| Formula | Symmetry | System | experiment | Method | Average volume per atom [Å³/atom] |
|---|---|---|---|---|---|
| Al4AsPSe3 | P-6m2 | - | - | MACE-MPA-0 (machine-learned potential) | 22.7 |
| TiMo2VTe8 | Pm | (001)-plane biaxial strain: -1.2% | - | PBE+D3(BJ) | 23.6 |
| CaCdFe5Zn5 | P3m1 | - | - | MACE-MPA-0 (machine-learned potential) | 15.8 |
| KNbS2 | P6_3/mmc | - | volume 19.65 Å³/atom (diffraction) | DFT-r2SCAN | 20.3 |
| K2ThF6 | P-62m | - | - | DFT (LDA) | 14.7 |
| Sr2ZrTiO6 | Pmm2 | - | - | MACE-MPA-0+D3(BJ) (machine-learned potential) | 13.5 |
| Au5HCl4 | I4/mmm | - | - | r2SCAN+D3(BJ) | 23.6 |
| β-MnO2 | P42/mnm | - | volume 9.25 Å³/atom (diffraction) | DFT-PBEsol | 9.0 |
| PbSi4C4Sn | P3m1 | (0001)-plane biaxial strain: +0.8% | - | DFT (LDA) | 14.3 |
| HfZr3Si8 | Amm2 | - | - | PET-OMAD-S (machine-learned potential) | 16.2 |
| CsPbF3 | R3c | - | volume 21.84 Å³/atom (diffraction) | DFT-PBEsol | 21.7 |
| AlGaSe3 | C2/m | - | - | DFT-PBEsol | 22.5 |